Calculated properties

r2SCAN predicts that the (311) surface of InAlF6 (Fm-3m) has a surface formation energy of 0.92 J m⁻².
r²SCAN+D4 gives triclinic W4SbAs2Se8 (P-1) an elastic shear modulus of 20 GPa and an E-modulus of 51 GPa.
Experiment gives V2O5 (Pmmn) a highest zone-centre phonon of 992 cm⁻¹ (Raman spectroscopy). r²SCAN+U predicts that gamma′-V2O5 (Pnma) has a position of the strongest infrared absorption line of 731 1/cm, an integrated molar absorption coefficient of the strongest IR line of 2934 km/mol per formula unit, a total integrated infrared absorption intensity per unit volume of 147.98 km/mol per Å³, a ratio of strongest-line to total infrared intensity (I_max/I_tot) of 21 % and a maximum zone-center phonon frequency without the nonanalytic correction of 1084 1/cm.
the study of doping limits (r²SCAN+rVV10, against HSE06's band edges) predicts that monoclinic ordered HfTe0.5S1.5 (C2/m) has a p-type doping limit above the VBM of -0.60 eV and an n-type doping limit below the CBM of -0.78 eV.